Calculated properties

crystal	symmetry	system	theory	remark	result	measured
Zr₂Co₆B	Fm3̄m	-	r²SCAN	-	largest atomic moment 0.71 μB; magnetisation 0.31 T; size of the spin polarisation at Fermi level 85 %; lead of parallel spins over the best other order 17 meV per magnetic atom	-
Ti5Si2C3	R-3m	-	r²SCAN	-	energy of formation -0.90 eV/atom	-
Ag₂CuAsS₄	I4̄	(1 1 0) slab	r²SCAN	-	surface energy 0.41 J/m2	-
Ni₂Ge₃O₈	R3̄m	-	r2SCAN+U	-	volume 10.8 Å³/atom	-
Fe₆BP	C2	-	r²SCAN	-	shear modulus 77 GPa; Young's modulus 204 GPa	-
Bi₃InSe₆	R3m	-	AMSET (on HSE06's bands)	-	mobility of electrons in the photodiode 169.5 cm²/(V s); mobility of holes in the photodiode 65.6 cm²/(V s)	-
Cs₂In₇Sb	P4̄m2	(2 0 1) slab	r2SCAN+rVV10	-	surface energy 0.51 J/m2	-
DySF	P4/nmm	-	HSE	4f levels left out	theoretical band gap 2.16 eV	-
TiNb4Se2S2	C2/m	-	r²SCAN	-	volume 17.8 Å³/atom	-
thiospinel CuTi₂S₄	-	-	r²SCAN	-	density 3.84 g/cm³; energy above competing phases -25 meV/atom; cohesive energy 4.94 eV/atom; states at Fermi level 0.46 per eV per atom	-
LaCuSb₂	P4/nmm	-	isotropic Eliashberg theory in PBEsol	-	superconducting temperature by isotropic Eliashberg theory 0.2 K	superconducting temperature 1 K (by resistivity, magnetisation and heat capacity, on a single crystal)
Rb₂PtSb	Cmcm	-	r2SCAN+rVV10	-	energy of formation -0.43 eV/atom	-
Sr₂W₂N₅	C2/m	-	HSE	-	net moment 0.00 μB/atom	-
olivine-type Mg₂SnS₄	-	-	Boltzmann equation in r2SCAN	-	share of the lattice thermal conductivity that is tunnelling between modes at 300 K by the Boltzmann equation in r2SCAN 10.71 %; ratio of the best direction's lattice thermal conductivity to the worst's at 300 K by the Boltzmann equation in r2SCAN 1.82; lattice thermal conductivity in its worst direction at 300 K by the Boltzmann equation in r2SCAN 1.90 W/(m K); mean width of the phonons, as a share of their frequency, in r2SCAN at 300 K 2.2 %; mean lattice thermal conductivity at 300 K by the Boltzmann equation in r2SCAN 2.73 W/(m K)	-
SrCaTiNbO₆	F4̄3m	(3 1 1) slab	r²SCAN	-	surface energy 1.37 J/m2	-
CaCdO₂	P4/mmm	-	r²SCAN	-	energy of formation -2.25 eV/atom	-